Simulation summary

Compound; Symmetry; System; Method; Computed bandgap energy [eV]; experiment
cubic ScCuPtSn; F-43m; -; hybrid DFT (HSE06); 0.00; -
MgGeP2O8; C2/m; -; B3PW91; 5.74; -
tetragonal CoCuAl; I4mm; -; hybrid DFT (HSE06); 0.00; -
orthorhombic CsBa2TaO5; Immm; on the lattice of RbBa2TaO5; hybrid DFT (HSE06); 4.58; -
trigonal In2NP; P3m1; at 0.5 GPa; PBE0; 0.41; -
orthorhombic CsNa2Bi; Pmmn; -1.5% uniaxial strain along [010], other dimensions held; DFT-PBEsol; 0.00; -
tetragonal InGaAl2P4; P-4m2; -; WC; 1.47; -
ZrSn3S7Se; R3m; on the lattice of TiSn3S7Se; HSE12; 1.61; -
cubic Li2RhIn; F-43m; on the lattice of Li2AgIn; hybrid DFT (HSE06); 0.00; -
CuInSn; P42/mmc; on the lattice of AuInSn; HISS; 0.00; -
trigonal In2GaAlSb4; P3m1; -; DFT (LDA); 0.00; -
trigonal Ga2AlN3; P3m1; at 5 GPa; GW (G0W0@HSE06); 4.40; Ga2AlN3 (alloy, P63mc): band gap = 4.09 eV (film, photoluminescence peak)